DFT results

MoPO5 in P4/n / vdW-DF-cx (remark: doubtful) / average electron effective mass: 1.26 m_0
orthorhombic Ag3CuIn8 in C222 / r2SCAN / ΔHf: -0.04 eV/atom
triclinic Hf4SO7 in P1, +2% uniaxial strain along [010] / HSE06@PBE / calculated lowest direct bandgap: 4.771 eV
rhombohedral lanthanum ferrite in R-3c, started as R3c / PBE (remark: doubtful: it includes the strain energy of another functional's geometry) / ΔHf: -2.34 eV/atom; vs measured: LaFeO3 (Pnma): formation enthalpy = -1351 kJ/mol, or -2.801 eV/atom (compiled experimental thermochemistry)